Simulation summary

[PBEsol] MnPb (No. 198): mean atomic volume = 19.5 Å³/atom
[PBE] Sb2S2Te (I4/mmm), at 1 GPa: mean atomic volume = 25.4 Å³/atom
[PBE+D3(BJ)] In3GaSe3S (No. 156), +0.5% biaxial strain in the (0001) plane: mean atomic volume = 27.6 Å³/atom
[r2SCAN] Ruddlesden–Popper bilayer strontium ruthenate (No. 139): mean atomic volume = 13.2 Å³/atom [measured: volume = 12.96 Å³/atom (diffraction)]
[PBEsol] Ag3Cu3Sn2 (No. 25), -1% biaxial strain in the (001) plane: mean atomic volume = 16.1 Å³/atom
[PET-OMat-S (machine-learned potential)] TaNbCN (No. 174), +1% uniaxial strain along [0001]: mean atomic volume = 12.0 Å³/atom
[PBE] Ta2CN (No. 187), -1.2% uniaxial strain along [0001]: mean atomic volume = 11.2 Å³/atom
[SevenNet-0+D3(BJ) (machine-learned potential)] ScInGa2O6 (No. 146), -1.5% biaxial strain in the (0001) plane: mean atomic volume = 10.9 Å³/atom
[GFN1-xTB (tight binding)] tungstenite (tungsten disulfide) (No. 194), -0.75% uniaxial strain along [11-20] (remark: doubtful: it relaxed to a cell whose proportions differ from the given one's by over 8%): mean atomic volume = 17.0 Å³/atom [measured: unstrained WS2 (P63/mmc): volume = 17.68 Å³/atom (diffraction)]
[PBE+D3(BJ)] Sc2TeSe (No. 156), +0.8% biaxial strain in the (0001) plane: mean atomic volume = 24.1 Å³/atom
[MACE-MPA-0+D3(BJ) (machine-learned potential)] NaBiZr2O6 (No. 146), -2% biaxial strain in the (10-10) plane: mean atomic volume = 13.6 Å³/atom
[PBE] ZrGe3O8 (No. 65): mean atomic volume = 10.6 Å³/atom
[PBE] magnesite (MgCO3) (R-3c), +3.6% uniaxial strain along [11-20]: mean atomic volume = 9.8 Å³/atom [measured: unstrained MgCO3 (R-3c): volume = 9.31 Å³/atom (297 K, diffraction)]
[PBE+D3] defect chalcopyrite zinc indium telluride, +1.6% biaxial strain in the (001) plane: mean atomic volume = 34.2 Å³/atom
[rev-vdW-DF2] NbWMo2S8 (No. 25), -2% uniaxial strain along [010]: mean atomic volume = 17.8 Å³/atom
[PBEsol] klockmannite copper(II) selenide (No. 194), +3% biaxial strain in the (0001) plane: mean atomic volume = 20.4 Å³/atom [measured: unstrained CuSe (P63/mmc): volume = 19.31 Å³/atom (diffraction)]